Computed values

As measured, unstrained Al4SiC4 (P63mc) has a volume of 11.20 Å³/atom (298 K, diffraction). Within r²SCAN, alpha-Al₄SiC₄ (-1.5% biaxial strain in the (0001) plane) is found to have an average volume per atom of 10.9 Å³ per atom. RbLiMg₃O₄ [Cm, No. 8] was studied in HSE06, where its average volume per atom equals 12.7 Å³ per atom. In experiments on MgP4 (P21/c) at ambient pressure, the volume is 19.46 Å³/atom (diffraction). magnesium tetraphosphide [P2₁/c, No. 14] (at 2.5 GPa) was studied in PBEsol, where its average volume per atom equals 18.6 Å³ per atom. When LiTaO3 (R3c) is measured, the volume is 10.56 Å³/atom (diffraction). Within PBEsol, ferroelectric lithium tantalate is found to have an average volume per atom of 10.5 Å³ per atom. Within r²SCAN, Y₂Sc₂CSn₂ [I4/mmm, No. 139] is found to have an average volume per atom of 23.1 Å³ per atom. Al₃Ni₂ [Immm, No. 71] (-2% biaxial strain in the (100) plane) was studied in BEEF-vdW, where its average volume per atom equals 13.2 Å³ per atom. Within BEEF-vdW, Ag2In4Ni2BiSb3 [C2] is found to have an average volume per atom of 23.2 Å³ per atom. In₂GaNSb₂ [P3m1, No. 156] (+3% biaxial strain in the (11-20) plane) was studied in r2SCAN+SOC, where its average volume per atom equals 26.9 Å³ per atom.